C2H6O2Se (C2/c): calculated and measured properties

### Volume
| source | value | notes |
|---|---|---|
| r²SCAN+rVV10 | 9.53 Å³/atom | calculated |
| r²SCAN+D4 | 9.72 Å³/atom | calculated |
| experiment | 10.22 Å³/atom | 243 K, diffraction |